{"formula": "NbRhPb", "sg": "F-43m", "xc": "DFT-PBEsol", "remark": "doubtful", "direction-averaged optical dielectric constant": 25.73, "Tr(κ_L)/3 at 300 K [W/mK]": 12.16, "isotopically pure lattice thermal conductivity κ_pure at 300 K, averaged over x, y and z [W/mK]": 12.20, "zero-frequency electronic refractive index (directional average)": 5.072}
{"formula": "RbSnSb", "sg": "R3m", "xc": "DFT-PBEsol", "ΔH_f [eV atom⁻¹]": -0.33}
{"formula": "CdAgPO4", "sg": "I-4", "xc": "r2SCAN+D3(BJ)", "harmonic mean of the directional hole effective masses [m_0]": 2.690}
{"formula": "Ti₃TaNb₂Mo₃Al₃", "sg": "Cmm2", "xc": "DFT-HSE06", "mean atomic volume [Å3/atom]": 16.3}
{"formula": "AlB₄N₅", "sg": "I4̄m2", "case": "-1% uniaxial strain along [110]", "xc": "GFN1-xTB (tight binding)", "computed minimum direct energy gap [eV]": 2.175}
{"formula": "Hf4C2SbTe", "sg": "P-6m2", "xc": "rVV10", "mean atomic volume [Å3/atom]": 18.0}
{"formula": "TaMoN", "sg": "P4/nmm", "xc": "DFT-r2SCAN", "remark": "without LO-TO splitting", "top zone-centre optical mode [cm-1]": 597}
{"formula": "KCdF₂Br", "sg": "P4/mmm", "xc": "DFT-PBEsol", "mean atomic volume [Å3/atom]": 21.5}
{"formula": "InGa₃NP₂As", "sg": "Pmm2", "case": "+3% biaxial strain in the (001) plane, other dimensions held", "xc": "DFT-HSE06", "computed bandgap energy [eV]": 0.55}
{"formula": "La2AgIn3", "sg": "P3m1", "xc": "PET-MAD-S 1.6 (machine-learned potential)", "bulk modulus K [GPa]": 61}
{"formula": "Sn4AsI5", "sg": "C2/m", "xc": "DFT-HSE06", "computed bandgap energy [eV]": 0.68}
{"formula": "Sc3MgGa2", "sg": "P4/mmm", "xc": "DFT-PBEsol", "c33 [GPa]": 83.23, "c44 [GPa]": 74.18, "Poisson's ratio (Voigt–Reuss–Hill average)": 0.277}
{"formula": "Nb2CSi", "sg": "Pmm2", "xc": "DFT-HSE06", "computed bandgap energy [eV]": 0.00}
{"formula": "FrHO", "sg": "Cmc2₁", "xc": "DFT-r2SCAN", "static k value": 13.2}
{"formula": "Ru2RhAl3", "sg": "Cmmm", "xc": "DFT-PBEsol", "remark": "without LO-TO splitting", "top zone-centre optical mode [cm-1]": 350}
{"formula": "NiB", "sg": "Cmcm", "case": "-3% uniaxial strain along [010]", "xc": "DFT-r2SCAN", "longest B–X distance (X = first-shell neighbor) [Å]": 1.773, "average strain perpendicular to the loading direction [%]": 1.015}
{"formula": "hexagonal molybdenum phosphide", "xc": "DFT-r2SCAN", "density of electronic states g(E) within roughly 0.4 eV on either side of the Fermi level [states/eV per atom]": 0.392, "isotropic shear modulus μ (Hill approximation) [GPa]": 145.2, "E_VRH [GPa]": 359.8, "c11 [GPa]": 364.4, "c12 [GPa]": 124.9, "c13 [GPa]": 151.9}
{"formula": "B19 TiPd", "xc": "rev-vdW-DF2", "mean atomic volume [Å3/atom]": 15.5, "expt.": "TiPd (Pm-3m): volume 16.08 Å³/atom (diffraction)"}
{"formula": "CdMg₃ZnS₂Te₃", "sg": "Cm", "case": "-1.6% biaxial strain in the (001) plane", "xc": "HISS", "computed minimum direct energy gap [eV]": 2.564}
{"formula": "HfPd₆Cd", "sg": "P4/mmm", "case": "on the lattice of HfPd6In", "xc": "r2SCAN+SOC", "density of electronic states g(E) within roughly 0.2 eV on either side of the Fermi level [states/eV per atom]": 0.658}
{"formula": "K₂Y₂Se₃S", "sg": "Cm", "xc": "DFT-HSE06", "remark": "doubtful: it includes the strain energy of another functional's geometry", "alloy formation enthalpy from the P3̄m1 parent compounds KYS₂ and KYSe₂ [meV per atom]": 4.471}
{"formula": "TaNbC", "sg": "Fmmm", "xc": "DFT-HSE06", "computed bandgap energy [eV]": 0.00}
{"formula": "Cs₂HgF₅", "sg": "P4/mmm", "xc": "DFT-r2SCAN", "computed bandgap energy [eV]": 0.00}
{"formula": "SrPdO₃", "sg": "C2/m", "xc": "vdW-DF", "ΔH_f [eV atom⁻¹]": -1.75}